Pt2SSeTe2 [P3m1], sheet, 2 layers; PBE+D3(BJ); density of states within about 0.2 eV of the Fermi level: 0.305 states/eV per atom
Zr3CN2 [P2_1/m, monoclinic]; PET-OMat-S (machine-learned potential); elastic Debye temperature: 649.9 K
K2BrCl [P4/mmm, tetragonal], neutral vacancy on the Cl sublattice, 32-atom simulation cell; PBEsol; mean outward shift of the defect site's first shell of neighbours: 0.076 Å; largest shift of a host atom: 0.083 Å
B2PN [P-4m2, tetragonal], S atom occupying a P lattice site, 12.5% S doping; BLYP (remark: doubtful); net spin moment of the cell: 0.003 μB; largest spin moment on one atom: 0.000 μB
Sn3Si2GeO12 [P1, triclinic]; HSE06@PBE; computed band gap: 4.22 eV
Pt2Mo-type VNi2 [Immm], (001) surface, 11.3 Å film; WC; density of states within about 0.2 eV of the Fermi level: 1.208 states/eV per atom
Ti2N2O [Cmc21], P substituting for O, 1 in 6; r2SCAN; lattice constant a: 10.24 Å; lattice constant b: 5.992 Å; lattice constant c: 5.433 Å; mean distance from the doped site to its 2 nearest neighbours: 2.391 Å; change in volume per atom: 1.497 %
WMoS2Se2 [P3m1, trigonal], Cl atom occupying a Se lattice site (next to 3 Mo), 1-in-8 replacement; PBE+D3(BJ) (remark: doubtful); net spin moment of the cell: 0.161 μB; largest spin moment on one atom: 0.045 μB
SrCeO3 [P3m1], (11-20) surface, 5.7 Å film; PBEsol; surface energy: 0.95 J/m2
IrO2 [P4_2/mnm, tetragonal], (001) slab, 7.9-Å-thick slab; r2SCAN; density of states within about 0.2 eV of the Fermi level: 0.733 states/eV per atom
TaGaAs [C2, monoclinic]; LDA; density of states within about 0.2 eV of the Fermi level: 0.420 states/eV per atom
tetragonal ZrAl3, neutral vacancy on the Zr sublattice, 32-atom simulation cell; PBEsol; mean outward shift of the defect site's first shell of neighbours: -0.053 Å; largest shift of a host atom: 0.130 Å
CdHgSTe [R3m, rhombohedral]; PBEsol; lowest optical phonon at the zone centre (negative if imaginary): 23.41 cm⁻¹
CoSbS [P2_13, cubic], (001) slab, 11.7-Å-thick slab; PBE; surface energy: 0.84 J/m2
ZrRuSi2 [Pmc2_1, orthorhombic]; PBE; computed band gap: 0.00 eV
H2CdO2, P atom occupying an O lattice site in a sheet, 7.14% P doping; LDA; height between the outermost atoms: 5.151 Å; mean distance from the doped site to its nearest neighbour: 1.431 Å; change in area per atom: 1.491 %
In6AlGaTe7S [Cm]; MACE-MPA-0 (machine-learned potential); shear modulus (Hill average): 11.08 GPa; Young's modulus (Hill average): 27.73 GPa; highest zone-centre vibration of the computed cell: 301.8 cm⁻¹; energy of mixing from In6Ga2Te7S and In6Al2Te7S in the Amm2 structure: -8.241 meV/atom; Poisson's ratio (Hill average): 0.251; longitudinal speed of sound in a polycrystal: 2.489 km/s
rutile SnO2, (100) slab, 12.1-Å-thick slab; HSE06@PBE; ionization potential: 9.32 eV [observed: SnO2 (rutile, P42/mnm): ionisation energy = 8.5 eV]
D03-ordered Fe3Co; PBEsol; formation energy: -0.02 eV/atom
hcp Gd, (0001) slab, 5.8-Å-thick slab; PBE; work function: 3.36 eV [observed: work function = 3.3 eV ((0001) face)]
Ge2Sb2Se2TeS2 [Cm, monoclinic]; PBE; volume: 27.8 Å³/atom
Y2Sc2InN5 [I4mm, tetragonal]; PBE (remark: doubtful: the gap is so narrow that the bands may be inverted); hole mass (harmonic mean over directions): 0.383 m_e
BiSbTe3 [C2/m, monoclinic], 2D sheet, 2-layer-thick film; LDA; electron affinity: 4.41 eV
SiTeS [I212121]; PBE; density: 3.532 g/cm³; mean distance to the nearest neighbour: 2.297 Å; lattice constant a: 5.792 Å; lattice constant b: 6.429 Å; lattice constant c: 9.482 Å; mean distance from S to its 2 nearest neighbours: 2.182 Å